Simulation summary

Compound	Space group	experimental value	Functional	Result
KLiBe₂F₆ (potassium lithium beryllium fluoride)	I4	-	r2SCAN meta-GGA	net magnetic moment 0.00 μB/atom
BS	I4/m	BS (rhombohedral layered r-BS, R-3m): band gap 3.1 eV (powder, 300 K, UV-visible absorption spectroscopy)	r2SCAN meta-GGA	computed band gap 2.21 eV
Ni₂Si₃P₅	Imm2	-	r2SCAN meta-GGA	net magnetic moment 0.00 μB/atom
Rb-Pt-Cd compound Rb₂PtCd	P-3m1	-	r2SCAN meta-GGA	formation energy -0.15 eV/atom
Sb₄Te₂Se	R-3m	-	r2SCAN+rVV10	net magnetic moment 0.00 μB/atom
nickeline (NiAs)	P63/mmc	-	r2SCAN, from the optical spectrum	plasma energy of the free electrons 6.65 eV
Li₁₀Hf₂MoN₈ (lithium hafnium molybdenum nitride)	P2₁/m	-	r2SCAN meta-GGA	mean electron effective mass 5.80 m_e
GaSnAsS	R3m	-	GGA-PBE	volume 25.5 Å³/atom
BaPo₂	P4₂/mnm	-	rev-vdW-DF2	net magnetic moment 0.00 μB/atom
K₂Zn₂AlAs₃ (potassium zinc aluminum arsenide)	P3m1	-	r2SCAN meta-GGA	formation energy -0.61 eV/atom
Sc-Tc-Ag compound Sc₂TcAg₂	I4/mmm	-	GGA-PBEsol	volume 17.4 Å³/atom
Nb-Cd compound NbCd₃	Pm-3m	-	r2SCAN meta-GGA	formation energy 0.10 eV/atom
ThPtSb (thorium platinum antimonide)	P6₃mc	-	r2SCAN meta-GGA	density 12.13 g/cm³; energy above competing phases 126 meV/atom; cohesive energy 5.86 eV/atom; states at Fermi level 0.48 per eV per atom
CdZrF₆ (cadmium zirconium fluoride)	R-3	-	r2SCAN+rVV10	density 4.41 g/cm³; energy above competing phases 68 meV/atom; cohesive energy 5.03 eV/atom
Tl2MgSiSe4	Cm	-	G0W0 with the Wannier-Mott model (from r2SCAN)	energy of the lowest direct exciton by G0W0 and the Bethe-Salpeter equation 2.51 eV
Ti2MoGe	Fm-3m	-	r2SCAN meta-GGA	volume 15.3 Å³/atom
Zr2CBr2	P-3m1	-	r2SCAN, for the best-conducting or the mean polarisation	energy of the lowest plasmon for the best-conducting or the mean polarisation 2.07 eV
Li-Pd-Zn compound LiPdZn₂	Fm-3m	-	r2SCAN meta-GGA	phonon-limited resistivity at 300 K 6.5 μΩ cm
NiAs-type MnSe	-	MnSe (Fm-3m): formation enthalpy -154.81 kJ/mol	HSE06 hybrid DFT	formation energy -1.05 eV/atom
LaCo₄B₄ (lanthanum cobalt boride)	P4₂/n	-	r2SCAN meta-GGA	bulk modulus 210 GPa
Ba2CaCu2O6	I4/mmm	-	r2SCAN meta-GGA	net magnetic moment 0.00 μB/atom
ThP₂S₆	P4₂/m	-	r2SCAN+rVV10	volume 26.2 Å³/atom
Mg-Rh-Al compound MgRh₄Al₃	P4/mmm	-	r2SCAN meta-GGA	net magnetic moment 0.00 μB/atom
Bi2GeTe4	R-3m	formation enthalpy -149.8 kJ/mol (298 K, EMF)	r2SCAN+rVV10	formation energy -0.20 eV/atom